DFT results

Task: estimate the PBEsol result for Au5Nb (space group P2/m).
Answer: V/N 17 Å³/atom

Q: What does PBEsol give for GaSb (space group I-4m2)?
A: The V/N is 23 Å³/atom.

Q: What does SevenNet-0 (machine-learned potential) give for RuFeHfSr3O9 (space group P3m1)?
A: The V/N is 13 Å³/atom.

Q: What does r2SCAN+rVV10 give for ScNi2Pt2Au (space group Imm2)?
A: The V/N is 15 Å³/atom.

Task: estimate the r²SCAN result for Ca2Ti2S3O3 (space group Fmm2).
Answer: V/N 16 Å³/atom

Task: estimate the HSE06 result for Mn3Ge (space group R-3m) (remark: doubtful).
Answer: V/N 17 Å³/atom

Q: What does SevenNet-l3i5 (machine-learned potential) give for Rh2Au3Zn4 (space group P-3m1)?
A: The V/N is 15 Å³/atom.

Q: What does PBEsol give for In2ZnPdIr2Ti3 (space group Amm2)?
A: The V/N is 16 Å³/atom.

Task: estimate the MS1 result for SnBe2SiSb2As2 (space group P1).
Answer: V/N 23 Å³/atom

Q: What does MACE-MPA-0 (machine-learned potential) give for GaAlAgPd6 (space group Fmm2)?
A: The V/N is 15 Å³/atom.

Q: What does PBEsol give for Y2ZrSb3 (space group I4/mmm)?
A: The V/N is 27 Å³/atom.

Q: What does rVV10 give for TiCl2 (space group R3m)?
A: The V/N is 20 Å³/atom.

Task: estimate the PBEsol result for Ta4Nb3 (space group P6/mmm).
Answer: V/N 18 Å³/atom

Task: estimate the PBEsol result for AlIn3P2SbAs (space group Cm).
Answer: V/N 27 Å³/atom

Task: estimate the PET-OMAD-S (machine-learned potential) result for LiInSe2 (space group R-3m).
Answer: V/N 21 Å³/atom

Task: estimate the PET-OMat-S (machine-learned potential) result for SnPb5S3Te3 (space group Cm).
Answer: V/N 32 Å³/atom

Task: estimate the r²SCAN result for Hf3Fe2Cu (space group P4/mmm).
Answer: V/N 16 Å³/atom

Task: estimate the PBEsol result for In5As3Sb2 (space group C2/m).
Answer: V/N 25 Å³/atom

Q: What does r2SCAN+D3(BJ) give for NaKCsP (space group P-3m1)?
A: The V/N is 34 Å³/atom.

Task: estimate the PET-OMAD-S (machine-learned potential) result for TiHfN2 (space group R-3m).
Answer: V/N 10 Å³/atom

Task: estimate the MACE-MPA-0 (machine-learned potential) result for Sc2TlInSe4 (space group P2/m).
Answer: V/N 26 Å³/atom

Task: estimate the r²SCAN result for Y2SiSe (space group R-3m).
Answer: V/N 25 Å³/atom

Task: estimate the bond-order (force field) result for ZnTe (space group P6422) (remark: doubtful: it relaxed to a cell whose proportions differ from the given one's by over 8%).
Answer: V/N 25 Å³/atom
Experiment gives ZnTe (F-43m) a volume of 28.08 Å³/atom (diffraction).

Q: What does PBEsol give for PtIrMg4Si2 (space group P-6m2)?
A: The V/N is 17 Å³/atom.